Simulation summary

Q: What does r²SCAN give for NaSr2ReH6 (space group Fm-3m)?
A: The calculated Eg (direct) is 2.01 eV.

Task: estimate the r2SCAN+U+rVV10 result for CaV2O5 (space group Cmcm).
Answer: calculated Eg (direct) 1.92 eV

Q: What does HSE06 give for Ca2PdBr2 (space group P-3m1)?
A: The calculated Eg (direct) is 1.04 eV.

Q: What does HSE06 give for Ag5PTe4 (space group Cmc21)?
A: The calculated Eg (direct) is 0.76 eV.

Task: estimate the r²SCAN result for CaMn2As2 (space group P-3m1).
Answer: calculated Eg (direct) 1.24 eV

Task: estimate the r²SCAN result for CsAuS (space group Cmcm).
Answer: calculated Eg (direct) 2.37 eV

Q: What does r2SCAN+rVV10 give for CsVO3 (space group Pm-3m)?
A: The calculated Eg (direct) is 0.06 eV.

Q: What does HSE06 give for ZnBe3O4 (space group Pmn21)?
A: The calculated Eg (direct) is 6.38 eV, the volumetric mass density is 4.11 g cm⁻³ and the decomposition energy (negative if stable) is 53 meV atom⁻¹.

Q: What does PBE give for K2(NH3)H2 (space group Cm)?
A: The calculated Eg (direct) is 3.88 eV.

Task: estimate the r²SCAN result for Ba2ScSbO6 (space group Fm-3m).
Answer: calculated Eg (direct) 4.24 eV
In experiments on it, the band gap is 4.2 eV (powder, diffuse reflectance).

Task: estimate the r²SCAN result for spinel germanium nitride.
Answer: calculated Eg (direct) 2.71 eV

Task: estimate the HSE06 result for Tl2CoF4 (space group I4/mmm).
Answer: calculated Eg (direct) 3.99 eV

Q: What does r2SCAN+U give for NiCoF6 (space group C2/m)?
A: The calculated Eg (direct) is 1.10 eV.

Q: What does HSE06 give for anticotunnite lithium oxide?
A: The calculated Eg (direct) is 7.48 eV.

Task: estimate the HSE06 result for Li3InBr6 (space group C2/m).
Answer: calculated Eg (direct) 3.63 eV

Task: estimate the r²SCAN result for FeAuO2 (space group R-3m).
Answer: calculated Eg (direct) 0.50 eV

Task: estimate the HSEsol result for SrBe2P2 (space group I4/mmm).
Answer: calculated Eg (direct) 1.37 eV and volumetric mass density 3.40 g cm⁻³

Q: What does r2SCAN+U+rVV10 give for K2MnAuF8 (space group C2/m)?
A: The calculated Eg (direct) is 2.33 eV.

Task: estimate the HSE06 result for Ca2CdAs2 (space group Cmc21).
Answer: calculated Eg (direct) 1.55 eV, volumetric mass density 4.43 g cm⁻³ and decomposition energy (negative if stable) -55 meV atom⁻¹
Experiment gives Ca2CdAs2 (Cmc21) a band gap of 1.0 eV (UV/vis absorption).

Task: estimate the r²SCAN result for Ga2O(SO4)F2 (space group Cc).
Answer: calculated Eg (direct) 4.65 eV

Q: What does r²SCAN give for K2Ba4Nb2O9(O2) (space group P1)?
A: The calculated Eg (direct) is 3.40 eV.

Task: estimate the HSE06 result for strontium iodide (space group I4/m).
Answer: calculated Eg (direct) 5.20 eV

Task: estimate the HSE06 result for Cs2Sr(O2)2 (space group I-42d).
Answer: calculated Eg (direct) 4.44 eV

Q: What does HSE06+D3 give for ordered CuI0.75Br0.25 (space group P-43m)?
A: The calculated Eg (direct) is 2.50 eV, the volumetric mass density is 5.83 g cm⁻³ and the decomposition energy (negative if stable) is 7 meV atom⁻¹.

Q: What does HSE06 give for RbTiF4 (space group P4/mmm)?
A: The calculated Eg (direct) is 3.34 eV and the volumetric mass density is 3.34 g cm⁻³.

Task: estimate the HSE06 result for SrPbLuTaO6 (space group R3).
Answer: calculated Eg (direct) 4.92 eV

Q: What does r2SCAN+U give for NaCaTiOsO6 (space group P21)?
A: The calculated Eg (direct) is 0.56 eV.

Task: estimate the HSE06 result for ZnCoS2 (space group P3m1).
Answer: calculated Eg (direct) 3.01 eV

Task: estimate the HSE06 result for BiIrSe (space group Pmn21).
Answer: calculated Eg (direct) 1.16 eV

Task: estimate the HSEsol result for RbKNaSb (space group F-43m).
Answer: calculated Eg (direct) 1.39 eV, volumetric mass density 3.35 g cm⁻³ and decomposition energy (negative if stable) 26 meV atom⁻¹

Q: What does HSE06 give for Li2BO2F (space group Pmc21)?
A: The calculated Eg (direct) is 7.46 eV.

Task: estimate the r2SCAN+U result for La2Ni2O5 (space group Imm2).
Answer: calculated Eg (direct) 1.34 eV